First-principles data

compound; symmetry; case; observed; functional; result
ordered Ga0.5Al0.5Sb; Cm; -; -; DFT-r2SCAN; "cell length a 6.249 Å; unit-cell edge length b 5.536 Å; cell parameter along the c axis 6.194 Å; mass density 6.027 g cm⁻³; nearest-neighbor distance averaged over all atoms 2.803 Å; conventional-cell β 119.0 degrees"
Zn8CoMgO10; P3m1; -; -; PBE+U; "cell length a 3.288 Å; cell parameter along the c axis 26.42 Å"
hafnium diselenide; P-3m1; at 2 gigapascals; HfSe2 (P-3m1) at ambient pressure: a = 3.742, c = 6.153 Å (powder X-ray diffraction), density = 7.46 g/cm³; PBE+D3(BJ); "cell length a 3.677 Å; cell parameter along the c axis 5.911 Å; mass density 8.073 g cm⁻³; nearest-neighbor distance averaged over all atoms 2.655 Å; mean distance d_avg of the 6 nearest atoms from the Hf site 2.655 Å"
Al3CoTi2; P4mm; -; -; DFT-PBEsol; "cell length a 2.888 Å; cell parameter along the c axis 10.37 Å; mass density 4.527 g cm⁻³; nearest-neighbor distance averaged over all atoms 2.601 Å; shortest Ti nearest-neighbour distance 2.746 Å; longest Ti bond length in the first coordination shell 2.895 Å"
KLaTi2O6; P4/mmm; +2% biaxial strain in the (001) plane; -; DFT (LDA); "cell length a 3.864 Å; cell parameter along the c axis 7.902 Å; mass density 5.207 g cm⁻³; nearest-neighbor distance averaged over all atoms 2.090 Å; shortest La nearest-neighbour distance 2.645 Å; longest La bond length in the first coordination shell 2.778 Å"
Co3RuSi8; R-3m; at 5 gigapascals; -; DFT-PBE; "cell length a 3.753 Å; cell parameter along the c axis 38.48 Å; mass density 5.333 g cm⁻³; nearest-neighbor distance averaged over all atoms 2.292 Å; shortest Si nearest-neighbour distance 2.242 Å; longest Si bond length in the first coordination shell 2.688 Å"
MoPtNiAl3; Amm2; -2.4% uniaxial strain along [100]; -; DFT-r2SCAN; "cell length a 3.396 Å; unit-cell edge length b 3.957 Å; cell parameter along the c axis 12.27 Å; mass density 8.671 g cm⁻³; nearest-neighbor distance averaged over all atoms 2.592 Å; shortest Mo nearest-neighbour distance 2.608 Å"
Ta2VNb3C6; C2/m; -; -; DFT-r2SCAN; "cell length a 13.68 Å; unit-cell edge length b 3.135 Å; cell parameter along the c axis 6.263 Å; mass density 9.696 g cm⁻³; nearest-neighbor distance averaged over all atoms 2.184 Å; conventional-cell β 103.1 degrees"